Computed values

r²SCAN gives monoclinic MnPdPt2Ni2 (P2/m, monoclinic) (remark: doubtful: it includes the strain energy of another functional's geometry) an E_form of -0.20 eV atom⁻¹.

As measured, Bi3Se4 (R-3m) has a volume of 29.67 Å³/atom (diffraction). rev-vdW-DF2 predicts that rhombohedral Bi3Se4 (R-3m, rhombohedral) has a volume per atom of 29.1 Å^3/atom.

MS2 predicts that trigonal Sc2In3AlN6 (P3m1, trigonal) (remark: doubtful: it includes the strain energy of another functional's geometry) has an E_form of -0.73 eV atom⁻¹.

r²SCAN predicts that tetragonal Pb3CdS4 (P4/mmm, tetragonal) (atomic ordering with P4mm symmetry) has an energy per atom referenced to the P4/mmm atomic arrangement of 0.002 meV per atom.

HSE predicts that rhombohedral BaMgC2N4 (R-3m, rhombohedral) has a calculated smallest direct gap of 3.693 eV.

r²SCAN predicts that tetragonal Ta5Nb3Mn4In4 (I4mm, tetragonal) (external pressure of 7.5 GPa) has a unit-cell parameter a of 5.833 Å, a lattice parameter c of 15.31 Å, a volumetric mass density of 11.87 g/cm3, an average nearest-neighbor distance of 2.663 Å, a shortest Nb nearest-neighbour distance of 2.589 Å and a maximum distance from Nb to its first-shell neighbors of 3.118 Å.

HSE06+D3 gives trigonal Ti3Br2Cl4 (P3m1, trigonal) a calculated smallest direct gap of 0.916 eV.

r²SCAN gives rhombohedral Co4NiVS8 (R3m, rhombohedral) ((0001) biaxial strain, ε = +1%) a highest spin moment of any atom of 2.160 μ_B, an E_strain of 2.194 meV per atom and a ⟨σ∥⟩ (tension positive) of 2.381 GPa.